Computed values

crystal	symmetry	system	lab value	method	result
rubidium mercury fluoride RbHg₂F₃	P4/mmm, #123	-	-	hybrid DFT (HSE06)	formation energy -1.62 eV/atom
LiZnN	F-43m	-	volume = 9.67 Å³/atom (diffraction)	DFT (r2SCAN)	volume 9.6 Å³/atom
lithium chromium technetium oxide LiCrTcO₄	Pc, #7	-	-	r2SCAN+U	volume 10.3 Å³/atom
intermetallic Tc₃Pd	P6₃/mmc, #194	pair: Pd Tc	-	PET-MAD scaled to r2SCAN, in a cluster expansion on structures that the potential relaxed and DFT didn't	disordering temperature by a learned potential's cluster expansion, scaled to DFT 1782 K; temperature of full disorder by a learned potential's cluster expansion, scaled to DFT 1836 K; share of antisites at 1000 K by a learned potential's cluster expansion, scaled to DFT 0.3 %; ordering energy by a learned potential's cluster expansion, scaled to DFT 87 meV per atom